DFT results

DFT (PBE) gives LaFe9Ga4C (I4/mcm, no. 140) a formation enthalpy of -0.23 eV/atom.
DFT (PBEsol) predicts that LiC (Immm, no. 71) ((001) in-plane biaxial strain of -2.4%) has a volume per atom of 11.0 Å³ per atom. When unstrained LiC (Immm) is measured, the volume is 11.99 Å³/atom (diffraction).